formula, space group, system, experiment, functional, remark, "theoretical direct gap Eg,dir [eV]"
AuSbS₂ (100) surface, P1̄, 10.7 Å thin film, -, MGGAC, -, 2.021
Cs₃F₂Cl (101̄0) surface, P3̄m1, 3.8 Å thin film, -, HISS, -, 6.125
SnS, I4/m, "(100) surface, 5.5 Å film", "bulk SnS (alpha-SnS, orthorhombic Pnma): smallest direct gap = 1.3 eV (single crystal, 300 K, spectroscopic ellipsometry)", WC, -, 1.384
ordered In₀.₆Al₀.₄Sb (100) surface, I4̄m2, 9.0 Å thin film, -, rMS-RPBEl, -, 0.919
Y2Se3, C2/c, -, -, r²SCAN, -, 1.781
tin(IV) sulfide, R3̄m, -, "SnS2 (CdI2 type, P-3m1): smallest direct gap = 2.88 eV (single crystal, forbidden direct transitions, optical absorption)", rVV10, -, 1.176
Hg₂ZnSTe₂ (100) surface, I4̄m2, 6.5 Å thin film, -, HSE06, -, 1.453
Ga₂BP₃ (112̄0) surface, P3m1, 5.4 Å thin film, -, HISS, -, 0.961
P₂WO₈, P3̄m1, "isolated sheet, 1 layer thick", -, TASK, -, 2.327
InGaSTe, R3m, "isolated sheet, 2 ML", -, r2SCAN+D3(BJ)-ATM+SOC, -, 1.163
TlGeI₃, Pnma, -, -, sX-LDA, -, 2.440
GaAl4P2Sb3, Cm, -, -, HSE06, -, 1.641
IrPTe (010) surface, Pca2₁, 6.1 Å thin film, -, evGW0@r2SCAN, -, 1.796
Na2PtS2, Immm, "(010) surface, 13.2 Å film", -, PBEsol, -, 1.064
CdAl₄Sb₄S, R3m, -, -, r²SCAN, -, 0.999
CaMgTaN₃, P2₁/m, -, -, HSE06, -, 2.029
PbClBr (110) surface, Pnma, 7.8 Å thin film, -, HSEsol, -, 4.201
ordered In₀.₄Al₀.₆N (100) surface, C2, 3.6 Å thin film, -, HSE06, -, 1.138
BaCuBSe3, C2/m, "(100) surface, 15.4 Å film", -, r²SCAN, -, 1.045
Cd₂HgSSe₂ (010) surface, Cmc2₁, 3.7 Å thin film, -, sX-LDA, -, 2.111
Cd₂ZnS₂Te (112̄0) surface, P3m1, 8.3 Å thin film, -, HSE06, -, 2.184
Pb2HgS3, C2/m, "(010) surface, 14.8 Å film", -, mTASK, -, 1.618
GaAlAsSb (100) surface, Pmm2, 10.5 Å thin film, -, r2SCAN+D3(BJ)-ATM, -, 1.082
Cu2GeO3, Cc, "(010) surface, 15.9 Å film", -, HISS, "doubtful: the cells may differ in a second way, such as a distortion that only some of them made, so their differences needn't come from the stated change", 2.332
CdZn₃Se₂Te₂ (112̄0) surface, R3m, 4.2 Å thin film, -, HSE06, -, 3.099
Pb₂CdS₂Se (010) surface, P1, 4.2 Å thin film, -, GAM, -, 1.742
AgGaSTe, Cc, -, -, HISS, -, 1.992
RbSbS₂ (010) surface, P1̄, 9.2 Å thin film, -, HSE06, -, 2.663
zinc metastannate (010) surface, Pnc2, 3.9 Å thin film, "bulk ZnSnO3 (R-3): band gap = 3.7 eV (powder, optical absorption)", HISS, -, 3.160
Be2Zn3Se5, R3m, "(11-20) surface, 5.8 Å film", -, sX-LDA, -, 2.811
ZnTe, Pmmn, "(100) surface, 8.6 Å film", "bulk ZnTe (zinc blende, F-43m): band gap = 2.25 eV", HSEsol, -, 2.602
CuGaSTe, Cc, -, -, r²SCAN, -, 0.922